First-principles data

Calculations on Ti2ZrCN2 (#139) (-3% (110) biaxial strain) with DFT (PBEsol) yield a volume of 10.1 Å³ per atom.
Experimentally, AgAsO3 (Pca21) has a volume of 13.57 Å³/atom (diffraction). Calculations on AgAsO3 (#160) with DFT (PBEsol) (remark: doubtful) yield a volume of 14.0 Å³ per atom.
Calculations on 4H-GeC (#186) (-1% (0001) biaxial strain) with DFT (r2SCAN) yield a hole mass (harmonic mean over directions) of 0.438 m_e, an energy relative to the unstrained cell of 3.987 meV/atom and a mean in-plane stress, positive in tension of -5.295 GPa.
With GFN1-xTB (tight binding), we obtain for Co2NiSi6 (#164) a volume of 14.0 Å³ per atom.
With DFT (PBEsol), we obtain for Zr4Co7Ge6 (#229) ((001) plane strained biaxially by +1.6%, remaining dimensions unchanged) a mean distance to the nearest neighbour of 2.505 Å, a shortest distance from Co to its first shell of neighbours of 2.409 Å and a longest distance from Co to its first shell of neighbours of 2.531 Å.
With DFT (PBEsol), we obtain for Mg2Y (P63/mmc) a formation energy of 0.03 eV per atom.
Calculations on Tl2LiScF6 (#225) (at a pressure of 6 GPa) with DFT (PBE) yield a Poisson's ratio (Hill average) of 0.343, a longitudinal speed of sound in a polycrystal of 3.919 km/s, a transverse speed of sound in a polycrystal of 1.918 km/s and an elastic Debye temperature of 267.8 K.
With PET-OMAD-S (machine-learned potential), we obtain for TaNbAl10 (P312) (+2.25% biaxial strain in the (0001) plane) an energy relative to the unstrained cell of 9.135 meV/atom and a mean in-plane stress, positive in tension of 3.801 GPa.